rhombohedral Al4O5 (R-3m) was studied in r²SCAN, where its atomic volume equals 11.7 Å³/atom. hexagonal K2TiSi3O9 (P6_3/m) was studied in r²SCAN, where its atomic volume equals 13.2 Å³/atom. In experiments on it, the volume is 13.14 Å³/atom (diffraction). tetragonal SrLaMo (I4/mmm) was studied in r²SCAN, where its atomic volume equals 31.7 Å³/atom. Na4AlNH4 (P3m1) was studied in r²SCAN+rVV10, where its atomic volume equals 12.3 Å³/atom. Within r²SCAN, monoclinic Y2AgV9S18 (C2/m) is found to have an atomic volume of 19.6 Å³/atom. Cu3CdTc4O12 (Im-3) was studied in r²SCAN+U, where its atomic volume equals 10.5 Å³/atom. K3TlSc2S6 (C2/m) was studied in HSE, where its atomic volume equals 23.9 Å³/atom. Within r²SCAN+rVV10, tetragonal Li3In3Sn5 (P-42m) is found to have an atomic volume of 27.0 Å³/atom.